First-principles data

Task: estimate the LDA result for Ba8Cd3Cu3Zn2 (P1).
Answer: computed energy gap 0.00 eV

Q: What does HSE06 give for CsSmO₂ (R3̄m)?
A: The computed energy gap is 0.00 eV.

Q: What does HISS give for ZnSnSb2 (I-42d) (+1.5% uniaxial strain along [100])?
A: The computed energy gap is 0.83 eV.
In experiments on unstrained ZnSnSb2 (chalcopyrite, I-42d), the band gap is 0.4 eV (298 K).

Q: What does HSE12 give for K2BaMnV2O8 (P-3m1) (-1% biaxial strain in the (11-20) plane)?
A: The computed energy gap is 4.38 eV.

Q: What does HSE06+D3 give for C₃ClN (P2₁/m) (4.5 GPa)?
A: The computed energy gap is 4.34 eV.

Task: estimate the HSE06 result for BaSnO₃ (R3̄) (10 GPa).
Answer: computed energy gap 4.80 eV
When BaSnO3 (Pm-3m) at ambient pressure is measured, the band gap is 3.0 eV.

Q: What does HSE06 give for BiZnSbO (P4/nmm)?
A: The computed energy gap is 0.00 eV.

Q: What does HSE06 give for NiAg₃ (P6₃/mmc)?
A: The computed energy gap is 0.00 eV.

Q: What does SCAN0 give for Ba₂HfOS₃ (Immm) (-1% equibiaxial strain in (001))?
A: The computed energy gap is 3.45 eV.

Task: estimate the HSE06 result for BaYAlO₄ (I4mm) (fixed BaLaAlO₄ cell).
Answer: computed energy gap 4.87 eV

Task: estimate the HSE06 result for CuPt-ordered InGaP2 (R3m) (R3m order with 50% unlike pairs).
Answer: computed energy gap 1.53 eV
Experimentally, Ga0.5In0.5P (CuPt-ordered, R3m) has a band gap of 1.85 eV (298 K, ordered alloy, smallest gap observed).

Q: What does HSE06 give for V₄N (Pm3̄m) (ε_biax = +1% in the (110) plane, all other strains zero)?
A: The computed energy gap is 0.00 eV.

Q: What does PBEsol+DMFT give for VMoS₂Se₂ (R3m) (-0.8% equibiaxial strain in (0001))?
A: The computed energy gap is 0.00 eV.

Q: What does r2SCAN give for In6Al2O (Fm-3m) (on the lattice of Sc6Al2O)?
A: The computed energy gap is 0.00 eV.

Task: estimate the evGW0@r²SCAN result for CsPbGeO₃F (P6̄m2).
Answer: computed energy gap 4.71 eV

Q: What does r²SCAN-L give for ScAg₄Sn (F4̄3m)?
A: The computed energy gap is 0.00 eV.

Task: estimate the HSE06 result for TaNbSi₃C₅ (P3m1) (uniaxial strain ∥ [11̄00]: +2%).
Answer: computed energy gap 0.00 eV

Task: estimate the HSE12 result for HI (Fm-3m) (at 1.5 GPa).
Answer: computed energy gap 0.00 eV

Task: estimate the r²SCAN+D4 result for alpha-tetrathiafulvalene (C₆H₄S₄) (6 GPa).
Answer: computed energy gap 0.90 eV

Q: What does HSE06 give for Sc₅Ag₄Li (P4/mmm)?
A: The computed energy gap is 0.00 eV.

Task: estimate the HSE06 result for SrCd₃Al₂ (P6/mmm) (fixed SrAg₃Al₂ cell).
Answer: computed energy gap 0.00 eV

Task: estimate the TM result for CuMgSe₂ (Cmc2₁).
Answer: computed energy gap 0.00 eV

Q: What does HISS give for Nb₂MnFeIr₂Al₂ (P4̄m2) (-0.75% equibiaxial strain in (001)) (remark: doubtful: the cells may be in different spin or electronic states, so their differences needn't come from the stated change)?
A: The computed energy gap is 0.00 eV.

Q: What does r²SCAN+rVV10 give for Nb2CoAl4 (Cm) (spins ferromagnetic)?
A: The computed energy gap is 0.00 eV.

Q: What does RS-DDH give for Li₂SiSe₂S (Cmc2₁)?
A: The computed energy gap is 3.79 eV.

Q: What does r2SCAN give for Co₃AgSn₃ (Cm)?
A: The computed energy gap is 0.00 eV.

Q: What does PBEsol give for Cu₁₂Ga₃Ge (Fmm2) (-0.5% equibiaxial strain in (100))?
A: The computed energy gap is 0.00 eV.

Task: estimate the HSE06+D3 result for SnS₂ (R3̄m) (uniaxial strain ∥ [11̄00]: +1.2%).
Answer: computed energy gap 2.13 eV
Experimentally, unstrained SnS2 (2H polytype, hexagonal layered, P-3m1) has a band gap of 2.25 eV (single crystal, 300 K, FTIR optical absorption).

Task: estimate the HSE06 result for Ba₂CaTcO₆ (I4/m).
Answer: computed energy gap 0.00 eV

Task: estimate the LDA result for 8H-SiC.
Answer: computed energy gap 1.72 eV
When it is measured, the band gap is 2.86 eV (8H, indirect, exciton gap).

Q: What does HISS give for Rh₂Zn₃Pt₃ (C222)?
A: The computed energy gap is 0.00 eV.

Q: What does HSE06 give for Bi₃NbO₇ (C222₁) (+0.8% equibiaxial strain in (010))?
A: The computed energy gap is 3.05 eV.